Simulation summary

[PBEsol] cubic perovskite TlCdCl₃: V/N = 27.1 Å³/atom; vs measured: TlCdCl3 (Pnma): volume 26.44 Å³/atom (diffraction)
[LDA] Mo₂Co [Fm-3m]: V/N = 14.9 Å³/atom
[PBE+D3(BJ)] Hf₂Se₃Te [Pm]: V/N = 25.5 Å³/atom
[MACE-MPA-0 (machine-learned potential)] alpha-cristobalite SiO₂ [P4₁2₁2]: V/N = 15.5 Å³/atom; vs measured: volume 14.27 Å³/atom (296 K, diffraction)
[PBEsol] BaPbSn2O6 [P4/mmm]: V/N = 13.7 Å³/atom
[LDA] Cd2SSe [P3m1]: V/N = 25.2 Å³/atom
[PBE] TiW [Cmmm]: V/N = 16.2 Å³/atom
[PET-OMAD-S (machine-learned potential)] KNbO₃ [R-3]: V/N = 15.0 Å³/atom; vs measured: KNbO3 (P4mm): volume 12.98 Å³/atom (diffraction)
[r2SCAN] Cu₃PTe₄ [I-42m]: V/N = 25.6 Å³/atom
[LDA] NiCu₂ [Fm-3m]: V/N = 12.6 Å³/atom
[PBEsol] Ge₂As₂STe₄ [Cm]: V/N = 26.3 Å³/atom
[PET-MAD-S 1.6 (machine-learned potential)] KNa₅S₆ [Amm2]: V/N = 23.7 Å³/atom
[PET-OMat-S (machine-learned potential)] AlSb: V/N = 30.2 Å³/atom; vs measured: volume 28.86 Å³/atom (diffraction)
[PBE] CdZnNbVO₇ [P1], -2% equibiaxial strain in (001): V/N = 14.3 Å³/atom
[SevenNet-0+D3(BJ) (machine-learned potential)] SbNbO4 [Pmn21] (remark: doubtful: it relaxed to a cell whose proportions differ from the given one's by over 8%): V/N = 15.8 Å³/atom; vs measured: SbNbO4 (Pna21): volume 13.47 Å³/atom (diffraction)
[non-SCC DFTB (tight binding)] 19H-SiC, -1% equibiaxial strain in (10-10): V/N = 10.4 Å³/atom; vs measured: unstrained SiC (P3m1): volume 10.34 Å³/atom (diffraction)